Calculated properties

Compound	Space group	System	Method	Remark	Ionization potential [eV]	measured
Sn2S3Se	-	two-dimensional structure	HSE06	-	6.69	-
Li2Ag2Cl3Br(11-20)	R3m	t_film = 3.8 Å	revPBE+D3(BJ)	-	6.39	-
3R-MoS2	-	two-dimensional structure, number of layers: 3	rev-vdW-DF2	doubtful	5.62	MoS2 (2H monolayer, P63/mmc): ionisation energy 6.02 eV (monolayer, UPS)
rock-salt AlN(110)	-	t_film = 12.9 Å	PBE+D4	-	4.68	AlN (P63mc): ionisation energy 9.5 eV (air-exposed epitaxial film, unchanged after sputter and anneal, synchrotron ARUPS)